First-principles data

## löllingite-type RuAs$_2$
GW (G0W0 from PBE) results
calculated energy band gap: 0.80 eV
observed: band gap = 0.8 eV (powder, 300 K, optical reflectance)

## hexagonal LaCl$_3$ (space group P6$_3$/m, hexagonal), +2.4% biaxial strain parallel to (0001)
HSE06@PBE results
calculated direct gap E$_g$,dir: 6.385 eV
observed: unstrained LaCl3 (P63/m): band gap = 7.0 eV